- YCuOSe (space group No. 129): HSE06 average volume per atom 16 Å³/atom
- isoferroplatinum (FePt3): r2SCAN average volume per atom 15 Å³/atom [observed: volume = 14.42 Å³/atom (diffraction)]
- half-Heusler MgPdSb: r2SCAN average volume per atom 21 Å³/atom
- In2V2O7 (space group No. 227): r2SCAN average volume per atom 11 Å³/atom
- Sn2O3 (space group No. 14): r2SCAN average volume per atom 15 Å³/atom
- RhBO3 (space group No. 167): r2SCAN average volume per atom 9 Å³/atom
- CaAl2P2 (space group P63/mmc): HSE06 average volume per atom 21 Å³/atom
- TiS3 (space group No. 11): rev-vdW-DF2 average volume per atom 18 Å³/atom [observed: volume = 18.12 Å³/atom (293 K, diffraction)]